Simulation summary

* BiSbTe3 (P2/m), sheet, 1 layer: HSE06@PBE computed bandgap energy 1.20 eV
* zinc blende SnC, (110) slab, H-capped slab of thickness 10.7 Å: DFT-PBEsol conduction band minimum below the vacuum level 2.80 eV
* trigonal Ga4Se3S (P3m1), neutral Se vacancy (V_Se) (site 3 of 3), 32-atom simulation cell, with respect to the elemental phases: PBE+D3(BJ) energy of formation 2.81 eV
* orthorhombic Ga4As3Sb (Pmm2): PET-MAD-S 1.6 (machine-learned potential) formation enthalpy -0.38 eV/atom
* trigonal SnO2 (P3_221), (0001) slab, 14.6 Å thick: DFT-PBEsol E_surf 0.56 J/m^2
* trigonal H2CoO2 (P-3m1): r²SCAN+rVV10 total magnetic moment per atom 0.60 μB per atom
* trigonal TlAlPAs (P3m1), (11-20) slab, 6.2 Å thick: DFT-PBEsol average nearest-neighbour interatomic distance 2.445 Å, film thickness measured between the outermost atomic centers 4.878 Å, shortest nearest-neighbor distance 2.337 Å
* trigonal Pt2Al3 (P-3m1), Ni substitutional on Pt (Ni_Pt), 1 of 12 replaced: DFT (LDA) density of electronic states g(E) within roughly 0.4 eV on either side of the Fermi level 0.197 states/eV per atom
* CdZnSnO4 (Pmma), neutral O vacancy (3-fold site), 28-atom cell: HSE06@PBE computed largest energy gap near the Fermi level 1.311 eV, computed HOMO-LUMO energy gap ΔEHL 1.311 eV
* CuPt-ordered GaAlAs2, (11-20) slab, 10.0 Å thick: HSE06@PBE computed minimum vertical band gap 1.800 eV
* beta-HgS: DFT-HSE06 computed bandgap energy 0.39 eV [lab value: HgS (F-43m): optical gap = 0.54 eV (film, absorption edge from transmission and reflection)]
* r-BN (R3m), sheet, 2 layers: PBE0@PBE computed bandgap energy 6.39 eV [lab value: BN (R3m): optical gap = 6.15 eV (film, 1 layer, 4 K, deep-UV reflectance contrast)]
* monoclinic PtPdGeSi (Pm), Ga substitutional on Ge (Ga_Ge) (site 2 of 2), 12.5% Ga substitution: DFT-PBEsol density of electronic states g(E) within roughly 0.4 eV on either side of the Fermi level 0.267 states/eV per atom
* Ti2ReB2 (P4/mbm): DFT-r2SCAN density of electronic states g(E) within roughly 0.4 eV on either side of the Fermi level 0.275 states/eV per atom
* tetragonal Pb2SnTiO6 (P4mm), neutral antisite Sn on the Ti sublattice (Sn_Ti), 40-atom supercell: DFT-PBEsol mean radial shift ⟨Δr⟩ of the defect's first neighbours (negative if inward) 0.093 Å, maximum host-atom displacement Δr_max 0.139 Å
* MoGeSi (I4mm): DFT (LDA) V/N 13.9 Å^3/atom
* tetragonal Hf4CN2 (I-4m2), (100) slab, 6.8 Å thick: DFT-PBEsol vacuum work function 3.04 eV
* Al2PAs (R3m), neutral Al interstitial, 28-atom cell: DFT-PBE maximum host-atom displacement Δr_max 0.212 Å
* triclinic Sb4As3Br3 (P-1), Te substitutional on Br (Te_Br) (next to 6 Sb), 1 of 9 replaced: r²SCAN+D4 density of electronic states g(E) within roughly 0.4 eV on either side of the Fermi level 0.213 states/eV per atom
* tetragonal Ba2ZrTiO6 (P4mm), neutral O vacancy (V_O) (next to 1 Ti), 30-atom supercell: WC (remark: doubtful: the moment doesn't fit the electron count, so bands are partly filled on this k-mesh) M_tot per cell 1.765 Bohr magnetons, maximum spin magnetic moment on a single atom 0.351 Bohr magnetons
* SnSiO4 (I41/amd), (110) surface, 7.0 Å film: HSE06@PBE computed minimum vertical band gap 3.338 eV
* rhombohedral AlBN2 (R3m), neutral N vacancy (V_N) (next to 1 B), 28-atom supercell: PBE0 computed largest energy gap near the Fermi level 2.854 eV, computed HOMO-LUMO energy gap ΔEHL 1.720 eV, M_tot per cell 1 Bohr magnetons, maximum spin magnetic moment on a single atom 0.274 Bohr magnetons
* trigonal MgZn7S8 (P3m1): MACE-MPA-0 (machine-learned potential) transverse elastic wave velocity in the polycrystal 2.787 km s⁻¹, θD from the mean sound velocity 338.4 K
* trigonal ScZr (P3m1), neutral antisite Zr on the Sc sublattice (Zr_Sc) (site 3 of 5), 40-atom supercell, Sc-rich conditions: rSCAN (remark: doubtful: it includes the strain energy of another functional's geometry) energy of formation -0.10 eV
* rhombohedral TiTaCN (R3m), Bi substitutional on Ta (Bi_Ta), 1 of 7 replaced: rev-vdW-DF2 density of electronic states g(E) within roughly 0.4 eV on either side of the Fermi level 0.317 states/eV per atom
* rhombohedral SnZnSSe (R3m), neutral Se vacancy (V_Se), 28-atom supercell: HSE06@PBE computed largest energy gap near the Fermi level 0.777 eV, computed HOMO-LUMO energy gap ΔEHL 0.777 eV
* YScAlN3 (P1), neutral Sc-on-Y antisite (site 2 of 2), 24-atom cell, from the pure elements: DFT (LDA) (remark: doubtful: it includes the strain energy of another functional's geometry) energy of formation -0.56 eV
* orthorhombic CaCl2 (Pnnm): HSE06@PBE computed largest energy gap near the Fermi level 7.144 eV, computed HOMO-LUMO energy gap ΔEHL 7.144 eV [lab value: band gap = 10.5 eV (single crystal, XPS and quantum yield)]
* cubic antiperovskite Ca3NBi: MACE-MPA-0 (machine-learned potential) modulus of rigidity (Hill average) 39.40 GPa, Young's modulus (Voigt–Reuss–Hill average) 94.19 GPa, stiffness matrix element C11 96.74 GPa, stiffness matrix element C12 28.86 GPa, stiffness matrix element C44 43.54 GPa, Poisson's ratio νH in the Hill approximation 0.195
* hexagonal TiMoSi2 (P-6m2), (010) slab, 8.8 Å thick: DFT (LDA) (remark: doubtful: it includes the strain energy of another functional's geometry) E_surf 2.37 J/m^2
* AlCl3 (C2/m): PET-OMat-S+D3(BJ) (machine-learned potential) V/N 22.3 Å^3/atom [lab value: volume = 22.09 Å³/atom (diffraction)]
* 2H-SiC (P6_3mc), (10-10) slab, H-capped slab of thickness 13.3 Å: rev-vdW-DF2 (remark: doubtful: it includes the strain energy of another functional's geometry) surface energy referenced to the bulk and molecular H2 0.206 J/m^2